{"compound": "ordered Sn₀.₅Ge₂.₅N₄", "space_group": "No. 216", "method": "DFT (PBE)", "volume [Å³ per atom]": 10.8}
{"compound": "delta-NW", "system": "(0001) biaxial strain, ε = -2.25%", "method": "DFT (PBEsol)", "volume [Å³ per atom]": 9.8, "measured": "unstrained NW (P-6m2): volume 10.23 Å³/atom (diffraction)"}